According to DFT-PBEsol, BAlP2 (R3m, rhombohedral) has a lattice constant a of 3.507 Å, a lattice constant c of 17.87 Å, a density of 2.610 g/cm³, a mean distance to the nearest neighbour of 2.078 Å and a shortest distance between two atoms of 1.966 Å.

According to B3LYP, a neutral Ga-site vacancy (V_Ga) in ordered CuIn0.5Ga0.5O2 (P-3m1, trigonal) (32-atom cell) has a calculated widest gap near the Fermi level of 0.556 eV, a calculated gap between filled and empty levels of 0.000 eV, a net spin moment of the cell of 3 μB and a largest spin moment on one atom of 0.248 μB.

According to DFT-PBEsol, the (11-20) face of Si3GeSn2 (P3m1, trigonal) (8.2 Å film, hydrogen-capped) has a surface energy relative to the bulk and H2 molecules of 0.068 J/m².

At the DFT-PBE level, the (110) face of cubic ZnTe (8.6 Å film) shows an ionization energy of 5.14 eV. In experiments on it, the ionisation energy is 5.76 eV ((110) face).

At the DFT-r2SCAN level, the (11-20) face of AgBiAsI (R3m, rhombohedral) (12.5 Å film) (remark: doubtful: the cells may differ in a second way, such as a distortion that only some of them made, so their differences needn't come from the stated change) shows a surface energy of 0.15 J/m2.

According to DFT (LDA), an ultrathin sheet of VSeTe (P-3m1, trigonal) (3 layers) has a calculated band gap of 0.00 eV.

At the DFT-PBEsol level, ZrTi2 (P6/mmm, hexagonal) shows a volume of 18.6 Å³/atom.

According to PBE+D3(BJ), a neutral Se vacancy (site 2 of 3) in MoSSe (Cm) (27-atom cell, from the pure elements) has a defect formation energy of 2.85 eV.

According to SevenNet-0 (machine-learned potential), B2 NiAl has a volume of 12.0 Å³/atom. As measured, it has a volume of 11.96 Å³/atom (diffraction).

According to DFT-HSE06, CoIrCl6 (C2) has a calculated band gap of 2.27 eV.

At the DFT (LDA) level, GeBi2Se2Te2 (R3m, rhombohedral) shows a volume of 28.3 Å³/atom.

At the DFT-PBEsol level, AuAg9In2 (P4/mmm, tetragonal) shows a bulk modulus of 113 GPa.

At the SevenNet-0+D3(BJ) (machine-learned potential) level, a neutral F-site vacancy (V_F) in elpasolite (K2NaAlF6) (40-atom cell, from the pure elements) shows a defect formation energy of 4.97 eV.

At the DFT-PBE level, MnSb (P63/mmc, hexagonal) shows a density of states within about 0.4 eV of the Fermi level of 0.797 states/eV per atom, a spin polarisation near the Fermi level of -29.42 % and a largest spin moment on one atom of 2.932 μB. Experiment gives MnSb (P63/mmc) an ordered moment of 3.3 μB (NiAs type, powder, for Mn, 293 K, magnetic form factor extrapolated to zero scattering vector, neutron diffraction).

According to PET-OMat-S (machine-learned potential), a neutral In-site vacancy (V_In) in ordered In0.5Al0.5Sb (Pmn21, orthorhombic) (32-atom cell, from the pure elements) has a defect formation energy of 2.20 eV.

At the vdW-DF-C09 level, the (11-20) face of ordered PbS0.2Se0.4Te0.4 (R3m, rhombohedral) (8.8 Å film) shows an ionization energy of 4.80 eV.

At the PBE0@PBE level, the (010) surface of MgZn2S3 (Cc) (17.2 Å film) shows a calculated smallest direct gap of 4.650 eV.

At the DFT-r2SCAN level, the (110) face of TiW6 (C2/m, monoclinic) (4.3 Å film) shows a density of states within about 0.2 eV of the Fermi level of 0.968 states/eV per atom.

At the SevenNet-0 (machine-learned potential) level, the (010) face of NbMo (Cmmm, orthorhombic) (6.9 Å film) shows a surface energy of 2.58 J/m2.

According to DFT-PBE, the (11-20) face of Cd2PCl (P3m1, trigonal) (4.3 Å film) has a calculated band gap of 2.07 eV.

At the DFT (LDA) level, Ag2CuAl2 (Immm) shows a density of states within about 0.2 eV of the Fermi level of 0.294 states/eV per atom.

At the AM05 level, YScAl2O6 (R3) (remark: doubtful) shows a hole mass (harmonic mean over directions) of 1.206 m_e.

According to DFT-PBEsol, the (10-10) face of C14 YOs2 (4.5 Å film) has a density of states within about 0.2 eV of the Fermi level of 1.391 states/eV per atom.

At the PET-OMat-S (machine-learned potential) level, PbSnSSe (R3m, rhombohedral) (remark: without LO-TO splitting) shows a top optical phonon of 179 cm-1.